{"formula": "potassium hexafluoroiridate(V) (KIrF₆)", "sg": "R-3m", "xc": "DFT (PBEsol)", "remark": "without LO-TO splitting", "ω_max(Γ) [cm^-1]": 650}
{"formula": "K2SiF2Cl4", "sg": "C2/m", "xc": "r2SCAN+D3(BJ)", "remark": "doubtful: it includes the strain energy of another functional's geometry", "E_f [eV per atom]": -2.3}
{"formula": "B₅InP₆", "sg": "R3", "xc": "DFT (PBEsol)", "lowest zone-center optical phonon frequency (negative if imaginary) [cm^-1]": 122.3, "orientationally averaged electronic relative permittivity ε_r,∞": 10.95, "directionally averaged long-wavelength refractive index": 3.310}
{"formula": "Mg₂S₅Sn₃", "sg": "R-3m", "xc": "r2SCAN meta-GGA", "crystal density [g/cm^3]": 4.293, "⟨d_NN⟩ [angstrom]": 2.769, "cell length a [angstrom]": 3.921, "c-axis lattice parameter [angstrom]": 49.25, "mean distance between the tin site and the 6 closest atoms [angstrom]": 2.880}
{"formula": "PSb₃", "sg": "P-1", "xc": "r2SCAN-L", "density of states within about 0.2 eV of the Fermi energy [states/eV per atom]": 0.044}
{"formula": "GaIn₂Na₃O₆", "sg": "P-31m", "case": "under uniaxial strain of +2% in the [0001] direction", "xc": "GW (G0W0 from r2SCAN)", "calculated band-gap energy [eV]": 4.0}
{"formula": "Ag2GaAlSe4", "sg": "I-4", "xc": "DFT (PBEsol)", "c13 [GPa]": 53.03, "c33 [GPa]": 71.82, "c44 [GPa]": 22.73, "VRH Poisson's ratio": 0.364, "polycrystalline longitudinal sound velocity [km s⁻¹]": 3.981, "S-wave velocity of the polycrystalline material [km s⁻¹]": 1.839}
{"formula": "S₅Sn₂", "sg": "C2/m", "xc": "r2SCAN+SOC", "remark": "doubtful: it includes the strain energy of another functional's geometry", "E_f [eV per atom]": 0.0}
{"formula": "Sc₂SiTe", "sg": "R3m", "case": "using the Sc₂GeTe cell parameters", "xc": "r2SCAN meta-GGA", "⟨d_NN⟩ [angstrom]": 2.793, "mean distance between the silicon site and the 6 closest atoms [angstrom]": 2.727}
{"formula": "NiAs-type magnesium telluride", "xc": "r2SCAN+SOC", "V/N [A^3/atom]": 26, "experiment": "MgTe (P63mc): volume 33.00 Å³/atom (diffraction)"}
{"formula": "MnPd₅", "sg": "P-62m", "xc": "DFT (PBEsol)", "remark": "not the ground state", "bulk elastic modulus [GPa]": 184}
{"formula": "InIrLiTa", "sg": "F-43m", "xc": "DFT (PBEsol)", "E_f [eV per atom]": -0.4}